First-principles data

## SrNbO3 in Imma
MACE-MPA-0 (machine-learned potential) results
relative total energy (Pm-3m phase taken as zero): -10.76 meV per atom

## Ta2WMoS8 in Pmm2
r2SCAN+D3(BJ) results
density of states N(E) averaged over approximately EF ± 0.4 eV: 0.373 states/eV per atom

## ZrNi6Si6 in P6/mmm, +0.75% uniaxial strain along [0001]
GFN1-xTB (tight binding) results
V/N: 14 Å3/atom

## lanarkite (Pb2SO5)
r²SCAN results
density ρ: 6.949 g/cm^3
⟨dNN⟩: 1.791 Å
unit cell dimension a: 13.81 Å
b: 5.703 Å
c: 7.078 Å
conventional unit cell angle β: 115.5 degrees
observed: density 7.02 g/cm³, a = 13.746, b = 5.696, c = 7.066 Å (on the paper's own axes)